As2OS2 (C2/m) was studied in LDA (remark: doubtful), where its direction-averaged hole mass m$_h$ (harmonic mean) equals 0.967 m_e.
LiNbO2 (P63/mmc) (+1.5% uniaxial strain along [1-100]) was studied in HSE06, where its computed electronic band gap equals 2.29 eV.
Within TASK, CsYHgSe3 (Cmcm) (+0.75% uniaxial strain along [010]) (remark: doubtful) is found to have a direction-averaged hole mass m$_h$ (harmonic mean) of 0.593 m_e.
LiGaTe2 (I4/mcm) was studied in PBEsol (remark: without LO-TO splitting), where its highest phonon wavenumber at q = 0 (without LO–TO splitting) equals 232 cm-1. Experiment gives LiGaTe2 (I-42d) a highest zone-centre phonon of 340 cm⁻¹ (Raman and infrared spectra).